{"formula": "CdI2-type hafnium(IV) sulfide", "case": "biaxially strained by +0.8% in the (0001) plane", "xc": "LDA", "total energy per atom referenced to zero strain [meV per atom]": 1.293, "average in-plane stress (σxx + σyy)/2 (tensile > 0) [GPa]": 1.383}
{"formula": "MgMn2SbBi", "sg": "P3m1, #156", "xc": "RPBE", "near-Fermi-level density of states (DOS, window half-width ≈ 0.2 eV) [states/eV per atom]": 0.943, "spin polarisation in the vicinity of the Fermi level [%]": 5.27, "largest on-site spin moment [Bohr magnetons]": 1.661}
{"formula": "Fe3Co3Pt2", "sg": "Pmmm", "xc": "PBEsol", "volume per atom [Å3/atom]": 12.1}
{"formula": "HfSnSi2O8", "sg": "I-4m2, #119", "case": "biaxially strained by +2% in the (110) plane", "xc": "PBE", "length of lattice vector a [Å]": 6.618, "c-axis length [Å]": 6.187, "density ρ [g/cc]": 5.906, "mean nearest-neighbor separation [Å]": 1.740, "distance from tin to the closest atom in its first coordination shell [Å]": 2.136, "maximum distance from Sn to its first-shell neighbors [Å]": 2.328}
{"formula": "ordered Ba0.5Sr0.5RuO3", "sg": "Fm-3m, #225", "xc": "LDA", "remark": "doubtful: it includes the strain energy of another functional's geometry", "enthalpy of formation [eV per atom]": -2.12}
{"formula": "Pb3ZrHf2O9", "sg": "P4/mmm", "case": "at 10 GPa", "xc": "HSE06@PBE", "calculated electronic band gap [eV]": 3.48}
{"formula": "SrMgF4", "sg": "Pmn21", "xc": "WC", "remark": "doubtful: it includes the strain energy of another functional's geometry", "enthalpy of formation [eV per atom]": -3.59}
{"formula": "Cs4ZnHgCl8", "sg": "Pm", "xc": "r2SCAN", "volume per atom [Å3/atom]": 35.2}
{"formula": "indium(II) sulfide (InS)", "case": "nanosheet", "xc": "HSEsol", "calculated Eg^dir [eV]": 2.946}
{"formula": "ordered Al0.5Ga0.5P", "sg": "P3m1, #156", "xc": "GFN1-xTB (tight binding)", "Voigt–Reuss–Hill shear modulus [GPa]": 37.55, "modulus of elasticity (Hill average) [GPa]": 95.24, "C11 [GPa]": 123.3, "C12 [GPa]": 47.00, "C13 [GPa]": 32.56, "C33 [GPa]": 145.2}
{"formula": "Ga4Al2P5Sb", "sg": "Cm, #8", "case": "+1.6% biaxial (010) strain at constant perpendicular cell length", "xc": "HSE06@PBE", "calculated electronic band gap [eV]": 1.19}
{"formula": "Ge2Ga2Te5", "sg": "P-3m1, #164", "case": "external pressure of 3 GPa", "xc": "LDA", "DOS at the Fermi level [states/eV per atom]": 0.389}
{"formula": "Au2CuIn3Sn6", "sg": "Cm", "xc": "r2SCAN", "near-Fermi-level density of states (DOS, window half-width ≈ 0.4 eV) [states/eV per atom]": 0.402}
{"formula": "AlZr2NbO8", "sg": "I-4, #82", "case": "-1% [001] uniaxial strain", "xc": "GLLB-SC", "calculated Eg^dir [eV]": 5.527}
{"formula": "B2 TiCu", "sg": "Pm-3m, #221", "case": "initialized in the P4/mmm phase", "xc": "PBE", "net magnetic moment μ [μB/atom]": 0.47}
{"formula": "ordered CsCl0.25Br0.75", "sg": "Cmmm, #65", "xc": "PBE", "remark": "doubtful", "hole eff. mass (directional harmonic avg.) [m_e]": 1.573}
{"formula": "vanadium metal (V)", "sg": "Im-3m, #229", "case": "biaxially strained by +0.5% in the (110) plane", "xc": "PBE", "volume per atom [Å3/atom]": 13.5, "measured": "unstrained V (Im-3m): volume = 13.88 Å³/atom (diffraction)"}
{"formula": "Zn2PCl", "sg": "P3m1", "case": "+1.5% biaxial strain in the (0001) plane, other dimensions held", "xc": "HSE06", "calculated electronic band gap [eV]": 0.50}
{"formula": "dimanganese diphosphate (Mn2P2O7)", "sg": "P2_1/c, #14", "case": "biaxially strained by +1.6% in the (001) plane", "xc": "LDA", "remark": "not the ground state", "conduction-band effective mass [m_e]": 2.95}
{"formula": "FeAuNi2", "sg": "R-3m, #166", "xc": "PBEsol", "density ρ [g/cc]": 12.20, "mean nearest-neighbor separation [Å]": 2.488, "length of lattice vector a [Å]": 2.654, "c-axis length [Å]": 24.78, "average Au-site bond length (12 nearest neighbors) [Å]": 2.684}
{"formula": "Mg4Sb2Se", "sg": "P4/mmm, #123", "xc": "PET-OMat-S (machine-learned potential)", "volume per atom [Å3/atom]": 27.4}
{"formula": "AlB2As3", "sg": "P3m1, #156", "xc": "rVV10", "enthalpy of formation [eV per atom]": 0.29}
{"formula": "GdZnTl", "sg": "P6_3/mmc, #194", "case": "biaxially strained by +0.8% in the (0001) plane", "xc": "PBEsol", "remark": "doubtful", "near-Fermi-level density of states (DOS, window half-width ≈ 0.2 eV) [states/eV per atom]": 0.579, "spin polarisation in the vicinity of the Fermi level [%]": -31.12, "total energy per atom referenced to zero strain [meV per atom]": 1.095}
{"formula": "As3InS3Se3", "sg": "R3m, #160", "xc": "PBE+D3(BJ)", "calculated electronic band gap [eV]": 0.21}